Computed values

HfZrN2O (I4mm), +0.5% uniaxial strain along [110] / HSE06 / calculated Eg (direct): 2.936 eV
KAgO2 (C2/m) / HSE06 / calculated Eg (direct): 3.042 eV
ordered Cs0.5K0.5SbS0.5Se1.5 (P1), -1.5% biaxial strain in the (001) plane / CAM-B3LYP / calculated Eg (direct): 4.864 eV
CsInS2 (I-4m2) / LMBJ / calculated Eg (direct): 2.869 eV
lime (calcium oxide) / HSE06 / calculated Eg (direct): 5.733 eV; vs experiment: smallest direct gap 7.08 eV (assigned to Γ though others put the least direct gap at X, at an unstated temperature)
zinc metastannate (ZnSnO3) (Amm2) / PBE0+SOC / calculated Eg (direct): 2.937 eV / Hill-averaged shear modulus GH: 26.63 GPa / Young's modulus (Voigt–Reuss–Hill average): 72.57 GPa / Poisson's ratio νH in the Hill approximation: 0.362 / speed of sound (longitudinal, polycrystalline): 5.172 km s⁻¹ / S-wave velocity of the polycrystalline material: 2.403 km s⁻¹; vs experiment: ZnSnO3 (R-3): optical gap 3.7 eV (at an unstated temperature, by optical absorption)
Ca2MgSe3 (P-3m1), on the lattice of Ca2MgS3 / M08-HX / calculated Eg (direct): 6.193 eV
ordered Mg0.25Hg0.75S0.5Te0.5 (Amm2) / HISS / calculated Eg (direct): 0.860 eV
Tl2Pb2S3 (C2/m), -1% biaxial strain in the (001) plane / r2SCAN+rVV10+SOC / calculated Eg (direct): 0.775 eV
AlBP2 (R3m), at 1.5 GPa / r2SCAN / calculated Eg (direct): 1.879 eV
Rb2GeF4Br2 (I4/mmm), +1.5% biaxial strain in the (100) plane / r2SCAN / calculated Eg (direct): 4.587 eV
ordered Mg0.5Cd0.5S (R-3m) / LDA / calculated Eg (direct): 1.626 eV
ordered In0.75Al0.25N (P-43m), +2% biaxial strain in the (001) plane / optB88-vdW / calculated Eg (direct): 0.428 eV
SrPtO3 (Cmcm) / MVS / calculated Eg (direct): 1.813 eV
Cd3ZnSeTe3 (R3m) / HSE06 / calculated Eg (direct): 1.298 eV
In4Al3P4As3 (R3m) / HSEsol+SOC / calculated Eg (direct): 1.344 eV
ordered AuAlS1.5Se0.5 (C2) / HSE06 / calculated Eg (direct): 3.182 eV
Zn2SiO4 (I-42m), at 12 GPa / HSE06 / calculated Eg (direct): 5.534 eV; vs experiment: Zn2SiO4 (willemite, R-3) at ambient pressure: band gap 5.4 eV
Ga5Sb3Te3 (Pmm2), on the lattice of Al5Sb3Te3 / HSE06 / calculated Eg (direct): 0.741 eV
AgCuCdSiSe4 (I-4), +1.2% uniaxial strain along [110] / HSE06 / calculated Eg (direct): 1.349 eV / strain energy per atom: 0.661 meV/atom / σ (uniaxial, tension positive): 0.736 GPa
rhombohedral potassium niobate, -2% biaxial strain in the (11-20) plane / MGGAC / calculated Eg (direct): 3.469 eV
Cs2Al2As2S (C2/m), at 6 GPa / HSE06 / calculated Eg (direct): 2.385 eV
Li5PS (P4/mmm), +1.6% uniaxial strain along [001] / DSH / calculated Eg (direct): 3.430 eV
cadmium gallium selenide (CdGa2Se4) (P-42m) / HSE06 / calculated Eg (direct): 1.963 eV; vs experiment: CdGa2Se4 (I-4): smallest direct gap 2.5 eV (direct, photoconductivity)